Computed values

DFT (r2SCAN) gives a Br atom occupying a Te lattice site in AuCu₂GeTe₄ (I4̄2m) (on 1 of 16 sublattice sites) an a-axis lattice constant of 6.079 Å, a lattice parameter c of 11.93 Å, a mean dopant-site bond length (CN = 4) of 2.831 Å and a volumetric strain based on volume per atom of 0.508 %.

DFT (r2SCAN) gives a Bi atom occupying an As lattice site in hafnium nickel arsenide (Hf₂Ni₉As) (P4/mmm) (on 1 of 4 sublattice sites) an a-axis lattice constant of 3.670 Å, a lattice parameter c of 10.99 Å, a mean dopant-site bond length (CN = 12) of 2.646 Å and a volumetric strain based on volume per atom of 1.707 %.

DFT (r2SCAN) predicts that intermetallic VCr₂Mn (I4/mmm) has an a-axis lattice constant of 4.017 Å and a lattice parameter c of 11.38 Å.

hybrid DFT (HSE06) predicts that magnesium thallium zinc fluoride (MgTl₂ZnF₆) (P4/mmm) has an a-axis lattice constant of 5.849 Å and a lattice parameter c of 4.134 Å.

DFT (PBEsol) gives Fe5Pt3Pd2 (P4/mmm) an a-axis lattice constant of 2.680 Å, a lattice parameter c of 18.56 Å, a mass density of 13.42 g/cm3, an average distance from each atom to its closest neighbor of 2.651 Å and a minimum interatomic distance of 2.650 Å.

DFT (r2SCAN) gives a Mn atom occupying a Cu lattice site in intermetallic Ag₂CuSn (P4/mmm) (on 1 of 8 sublattice sites) an a-axis lattice constant of 4.046 Å, a lattice parameter c of 4.270 Å, a mean dopant-site bond length (CN = 12) of 2.947 Å and a volumetric strain based on volume per atom of 0.754 %.

DFT (r2SCAN) predicts that RuCu4Al5 (Cm) has an a-axis lattice constant of 12.15 Å, a b of 4.077 Å and a lattice parameter c of 6.709 Å.

DFT (r2SCAN) gives a S atom occupying a N lattice site (site 1 of 2) in Ti₈CN₃ (P4̄m2) (on 1 of 6 sublattice sites) an a-axis lattice constant of 4.228 Å, a lattice parameter c of 8.986 Å, a mean dopant-site bond length (CN = 6) of 2.257 Å and a volumetric strain based on volume per atom of 4.458 %.

DFT (r2SCAN) gives a Zn atom occupying an Ag lattice site in AgCuCdGeSe₄ (I4̄) (on 1 of 4 sublattice sites) an a-axis lattice constant of 5.892 Å, a lattice parameter c of 11.38 Å, a mean dopant-site bond length (CN = 4) of 2.500 Å and a volumetric strain based on volume per atom of 0.059 %.

DFT (r2SCAN) predicts that a Te atom occupying an As lattice site in GaAlPAs (Pmm2) (25% Te-doped) has an a-axis lattice constant of 3.975 Å, a b of 3.963 Å, a lattice parameter c of 5.657 Å, a mean dopant-site bond length (CN = 4) of 2.682 Å and a volumetric strain based on volume per atom of 3.352 %.

DFT (r2SCAN) predicts that V2MoO6 (P42/mnm) has an a-axis lattice constant of 4.663 Å, a lattice parameter c of 8.308 Å, a mass density of 5.402 g/cm3, an average distance from each atom to its closest neighbor of 1.913 Å and a minimum interatomic distance of 1.881 Å.

DFT (r2SCAN) predicts that a Zr atom occupying a Ca lattice site (next to 10 Cu and 2 Zn) in intermetallic Ca₂Cu₃Zn (Fmmm) (on 1 of 12 sublattice sites) has an a-axis lattice constant of 7.641 Å, a b of 8.403 Å, a lattice parameter c of 14.59 Å, a mean dopant-site bond length (CN = 12) of 2.949 Å and a volumetric strain based on volume per atom of -2.307 %.

DFT (PBEsol) gives iron aluminum silicide (Fe₅Al₂Si) (Fmmm) an a-axis lattice constant of 5.551 Å, a b of 5.556 Å and a lattice parameter c of 11.22 Å.

DFT (r2SCAN) predicts that Ba₂Pd₄SbBi₃ (C222) has an a-axis lattice constant of 6.919 Å, a b of 6.937 Å and a lattice parameter c of 10.87 Å.

DFT (r2SCAN) gives Cs₂OsCl₅Br (I4mm) an a-axis lattice constant of 7.379 Å, a lattice parameter c of 10.34 Å, a mass density of 4.208 g/cm3, an average distance from each atom to its closest neighbor of 2.660 Å and a minimum interatomic distance of 2.342 Å.

DFT (r2SCAN) predicts that Pd substituting for Ni (site 2 of 3) in Ba6Ni5O15 (R32) (1 in 5) has an a-axis lattice constant of 9.955 Å, a lattice parameter c of 12.94 Å, a mean dopant-site bond length (CN = 6) of 2.015 Å and a volumetric strain based on volume per atom of 2.127 %.

DFT (r2SCAN) gives Mn substituting for W in V6WGe (Pm-3) (1 in 4) an a-axis lattice constant of 4.761 Å, a mean dopant-site bond length (CN = 12) of 2.602 Å and a volumetric strain based on volume per atom of -1.588 %.

DFT (r2SCAN) predicts that Al5PAs2Sb2 (R3m) has an a-axis lattice constant of 4.125 Å and a lattice parameter c of 50.69 Å.

DFT (r2SCAN) gives Ti5Mo (P-1) an a-axis lattice constant of 2.871 Å, a b of 5.425 Å, a lattice parameter c of 6.925 Å, a mass density of 5.523 g/cm3, an average distance from each atom to its closest neighbor of 2.636 Å and a minimum interatomic distance of 2.599 Å.

DFT (r2SCAN) gives intermetallic W₄Cr₅ (I4/mmm) an a-axis lattice constant of 8.990 Å and a lattice parameter c of 3.015 Å.

DFT (r2SCAN) gives a Zn atom occupying an Al lattice site (next to 6 Al, 4 Co and 4 Cu) in intermetallic RuCoCu₂Al₄ (P4mm) (on 1 of 16 sublattice sites) an a-axis lattice constant of 2.959 Å, a lattice parameter c of 11.57 Å, a mean dopant-site bond length (CN = 14) of 2.693 Å and a volumetric strain based on volume per atom of -0.054 %.

DFT (r2SCAN) predicts that a Ga atom occupying a Ge lattice site (5-fold site) in calcium zinc aluminum germanide (Ca₂Zn₄AlGe₃) (P4̄m2) (on 1 of 12 sublattice sites) has an a-axis lattice constant of 4.159 Å, a lattice parameter c of 10.90 Å, a mean dopant-site bond length (CN = 5) of 2.502 Å and a volumetric strain based on volume per atom of -0.166 %.

Experimentally, ZrNiGe (Pnma) has a = 6.553, b = 3.883, c = 7.36 Å (quoted from experiment, on the paper's own axes). DFT (r2SCAN) gives zirconium nickel germanide (ZrNiGe) (Pnma) an a-axis lattice constant of 6.560 Å, a b of 3.878 Å, a lattice parameter c of 7.330 Å, a mass density of 7.927 g/cm3, an average distance from each atom to its closest neighbor of 2.520 Å and a minimum interatomic distance of 2.405 Å.

DFT (r2SCAN) predicts that In substituting for Al in A15 Mo3Al (Pm-3n) (6.25% In) has an a-axis lattice constant of 4.956 Å, a mean dopant-site bond length (CN = 12) of 2.820 Å and a volumetric strain based on volume per atom of 0.582 %.

DFT (PBEsol) gives Mo substituting for Ag in orthorhombic AgCNS (Pnnm) (1 in 8) an a-axis lattice constant of 6.783 Å, a b of 11.01 Å, a lattice parameter c of 3.940 Å, a ⟨dNN⟩ at the dopant site of 2.012 Å and a volumetric strain based on volume per atom of -7.166 %.

DFT (r2SCAN) gives Si substituting for Bi (site 2 of 3) in Bi3SbTe6 (P21/m) (1 in 12) an a-axis lattice constant of 13.15 Å, a b of 4.352 Å, a lattice parameter c of 13.49 Å, a mean dopant-site bond length (CN = 6) of 2.947 Å and a volumetric strain based on volume per atom of -1.644 %.

DFT (r2SCAN) gives Pb substituting for Al in GaAlNP (P-4m2) (1 in 8) an a-axis lattice constant of 3.543 Å, a lattice parameter c of 9.934 Å, a mean dopant-site bond length (CN = 2) of 2.348 Å and a volumetric strain based on volume per atom of 3.074 %.

DFT (r2SCAN) predicts that Pd7BiTe2 (I4/mmm) has an a-axis lattice constant of 4.390 Å, a lattice parameter c of 19.67 Å, a mass density of 10.59 g/cm3, an average distance from each atom to its closest neighbor of 2.704 Å and a minimum interatomic distance of 2.646 Å.

r²SCAN+D3(BJ) gives a Sb atom occupying a Te lattice site in tetradymite (Bi₂Te₂S) (R3̄m) (on 1 of 14 sublattice sites) an a-axis lattice constant of 4.253 Å, a lattice parameter c of 30.13 Å, a mean dopant-site bond length (CN = 3) of 2.979 Å and a volumetric strain based on volume per atom of -1.201 %.

DFT (PBEsol) predicts that Pb substituting for Sn in Pd9NiSn2 (P4/mmm) (1 in 4) has an a-axis lattice constant of 3.962 Å, a lattice parameter c of 11.57 Å and a mean dopant-site bond length (CN = 12) of 2.826 Å.

DFT (r2SCAN) gives intermetallic HfPdCuIn (F4̄3m) an a-axis lattice constant of 6.454 Å, a mass density of 11.45 g/cm3, an average distance from each atom to its closest neighbor of 2.795 Å and an average distance from Hf to its 8 nearest neighbors of 2.795 Å.

DFT (PBEsol) predicts that ZrSbSe (Immm) has an a-axis lattice constant of 3.752 Å, a b of 5.609 Å, a lattice parameter c of 12.89 Å, a mass density of 7.149 g/cm3, an average distance from each atom to its closest neighbor of 2.718 Å and a minimum interatomic distance of 2.715 Å.